We ran GGA-PBEsol on fcc In and found that its average volume per atom is 25 Å^3/atom. Experiment gives In (I4/mmm) a volume of 25.49 Å³/atom (diffraction).

When CuGaOSe [R3m] (at 6 GPa) is calculated with GGA-PBEsol, the average volume per atom is 15 Å^3/atom.

When B2 AgLi is calculated with PW91, the average volume per atom is 16 Å^3/atom. Experiment gives it a volume of 15.90 Å³/atom (diffraction).

We ran SevenNet-l3i5 (machine-learned potential) on In<sub>2</sub>O [Pn-3m, No. 224] and found that its average volume per atom is 20 Å^3/atom.

When PdFe<sub>3</sub> [Pm-3m, No. 221] is calculated with EAM (force field) (remark: not the ground state), the average volume per atom is 13 Å^3/atom.

We ran CHGNet 0.3.0 (machine-learned potential) on A-Gd<sub>2</sub>O<sub>3</sub> and found that its average volume per atom is 15 Å^3/atom. In the lab, Gd2O3 (Ia-3) shows a volume of 15.80 Å³/atom (293 K, diffraction).

We ran PET-OMat-S (machine-learned potential) on ordered In<sub>0.75</sub>Al<sub>0.25</sub>P<sub>0.5</sub>As<sub>0.5</sub> [Cm, No. 8] ((001) biaxial strain, ε = -1%) and found that its average volume per atom is 26 Å^3/atom.

When ordered Sc<sub>0.25</sub>Ga<sub>0.75</sub>N [Pm-3m, No. 221] ((110) biaxial strain, ε = +1.5%) is calculated with GFN1-xTB (tight binding), the average volume per atom is 10 Å^3/atom.

We ran PET-MAD-S 1.6 (machine-learned potential) on Nb3Sn [Pm-3m] (at 3 GPa) and found that its average volume per atom is 18 Å^3/atom. Experimentally, Nb3Sn (Pm-3n) at ambient pressure has a volume of 18.64 Å³/atom (diffraction).

When Au2In3Sb [R3m] (-1% biaxial strain in the (0001) plane) is calculated with PET-OMat-S (machine-learned potential), the average volume per atom is 25 Å^3/atom.

We ran GGA-PBEsol on Ge<sub>7</sub>C [P3m1, No. 156] ((0001) biaxial strain, ε = -1.6%) and found that its average volume per atom is 20 Å^3/atom.

We ran SevenNet-l3i5 (machine-learned potential) on AlYN<sub>2</sub> [I4<sub>1</sub>/amd, No. 141] and found that its average volume per atom is 12 Å^3/atom.

We ran GGA-PBEsol on NbP [I4<sub>1</sub>md, No. 109] (under 5 GPa) and found that its average volume per atom is 15 Å^3/atom.

We ran MACE-MPA-0 (machine-learned potential) on ordered Ga<sub>0.25</sub>Al<sub>0.75</sub>N [Pm, No. 6] (Pm site ordering, fraction of unlike pairs = 33%) and found that its average volume per atom is 11 Å^3/atom.

When TaNb2AsO10 [Pm] (-1% uniaxial strain along [010]) is calculated with PET-OMAD-S (machine-learned potential), the average volume per atom is 13 Å^3/atom.

When H2O [P42nm] is calculated with PBE+D3(BJ), the average volume per atom is 6 Å^3/atom. In the lab, H2O (R-3) shows a volume of 8.45 Å³/atom (diffraction).

We ran SevenNet-0 (machine-learned potential) on chalcopyrite AgInSe2 [I-42d] and found that its average volume per atom is 29 Å^3/atom. Experimentally, AgInSe2 (I-42d) has a volume of 27.27 Å³/atom (diffraction).

We ran r²SCAN on Sn<sub>2</sub>ZrSr<sub>3</sub>O<sub>9</sub> [P4/mmm, No. 123] and found that its average volume per atom is 14 Å^3/atom.

When vacancy-ordered double perovskite WRb<sub>2</sub>Cl<sub>6</sub> ((111) biaxial strain, ε = -2%) is calculated with SevenNet-l3i5 (machine-learned potential), the average volume per atom is 29 Å^3/atom. Experiment gives unstrained WRb2Cl6 (Fm-3m) a volume of 27.42 Å³/atom (293 K, diffraction).

We ran PET-OMAD-S (machine-learned potential) on AlScBi<sub>2</sub>O<sub>6</sub> [P4/mmm, No. 123] (under 8 GPa) and found that its average volume per atom is 11 Å^3/atom.

We ran PBE+D3(BJ) on HfSnSe4 [P-3m1] and found that its average volume per atom is 25 Å^3/atom.

We ran GGA-PBE on AlY<sub>2</sub>As<sub>3</sub> [P-6m2, No. 187] and found that its average volume per atom is 23 Å^3/atom.

When In4AlAs5 [R3m] is calculated with optB88-vdW, the average volume per atom is 29 Å^3/atom.

We ran optB88-vdW on Sn<sub>2</sub>Ir [Fm-3m, No. 225] (under 2 GPa) and found that its average volume per atom is 22 Å^3/atom. Experimentally, Sn2Ir (Fm-3m) at ambient pressure has a volume of 21.22 Å³/atom (diffraction).